[EAM (force field)] Co5Fe2Ni in P4/mmm, #123, +2% uniaxial deformation along [001]: atomic volume = 11.2 Å^3/atom
[PBEsol] Ag5Cl2PS4 in Amm2, #38: atomic volume = 20.5 Å^3/atom; vs experimental value: volume 21.53 Å³/atom (diffraction)